C40 VSi2 (P6422): calculated and measured properties

Melting point
- experiment: 1699 °C, or 1972 K (approximate)
- calculated, PET-OMat, by thermodynamic integration, by a universal potential: 1980 K

Longitudinal speed of sound
- experiment: 8.76 km/s (by ultrasonic measurement)
- experiment: 8.757 km/s (ultrasonic)
- calculated, PBE+D3: 9.2 km/s
- calculated, r²SCAN+D4: 9.32 km/s
- calculated, SCAN: 9.18 km/s
- calculated, DFT-r2SCAN: 9.24 km/s
- calculated, DFT-PBEsol: 9.144 km/s
- calculated, optB88-vdW: 8.76 km/s
- calculated, RPBE: 8.86 km/s
- calculated, r²SCAN+rVV10: 9.28 km/s
- calculated, MS2: 9.22 km/s
- calculated, DFT (LDA): 9.18 km/s
- calculated, BEEF-vdW: 9.02 km/s
- calculated, r²SCAN+D3: 9.37 km/s
- calculated, DFT-PBE: 8.95 km/s
- calculated, rev-vdW-DF2: 8.93 km/s

Formation energy
- experiment: -122.2 kJ/mol, or -0.4222 eV/atom (formation enthalpy, hexagonal, 298 K)
- experiment: -125.52 kJ/mol, or -0.43364 eV/atom (formation enthalpy, 298 K)
- calculated, BEEF-vdW, with its ensemble's spread: -0.466 eV/atom
- calculated, AM05: -0.651 eV/atom
- calculated, DFT-PBE: -0.484 eV/atom
- calculated, DFT (LDA): -0.579 eV/atom
- calculated, revPBE+D3: -0.722 eV/atom
- calculated, DFT-r2SCAN: -0.465 eV/atom
- calculated, HSE06+D3: -0.694 eV/atom
- calculated, RPA, on the r²SCAN structure: -0.4 eV/atom
- calculated, r²SCAN+D3: -0.529 eV/atom
- calculated, DFT-PBEsol: -0.592 eV/atom
- calculated, SCAN: -0.443 eV/atom
- calculated, RPBE: -0.449 eV/atom
- calculated, DFT-HSE06: -0.538 eV/atom
- calculated, mBEEF: -0.393 eV/atom